Computed values

Cu2GaAlO4 (P-3m1), -1% uniaxial strain along [11-20] by PBEsol (remark: doubtful) -> hole conductivity effective mass (directional harmonic mean) 2.421 m0
L12 PdCu<sub>3</sub> (Pm-3m), +2% isotropic strain within the (001) plane by PBEsol (remark: doubtful) -> ⟨v<sub>F</sub>⟩ 7.066 10⁵ m/s
Pb2SeSO6 (Pm) by revPBE (remark: doubtful: it includes the strain energy of another functional's geometry) -> formation energy -0.97 eV atom⁻¹
TaMo3S7Te (Cm), -1.5% biaxial strain in the (100) plane, other dimensions held by r2SCAN+D3(BJ) (remark: doubtful) -> electronic density of states near the Fermi level (within about 0.4 eV) 0.251 states/eV per atom
3R-MoSSe (R3m), -1% isotropic strain within the (0001) plane by MACE-MPA-0+D3(BJ) (machine-learned potential) (remark: without LO-TO splitting) -> maximum zone-center phonon frequency (no LO-TO splitting) 437 cm⁻¹ [lab value: MoSSe (Janus 2H-type monolayer, P3m1): highest zone-centre phonon 444 cm⁻¹ (monolayer, 10 K, Raman)]
As1 B1 N2 (R3m) by LDA -> hole conductivity effective mass (directional harmonic mean) 1.436 m0
In3 S1 Se2, 2D form, in-plane ε<sub>xx</sub> = ε<sub>yy</sub> = +1.5% by CHGNet 0.3.0 (machine-learned potential) -> strain-induced change in total energy 1.429 meV/atom, mean in-plane stress (σ<sub>xx</sub> + σ<sub>yy</sub>)/2 (negative in compression) 0.407 N/m
O7 Ta1 Y3 (Cmcm), +2% isotropic strain within the (001) plane by PBE (remark: doubtful) -> CBM effective mass 1.02 m0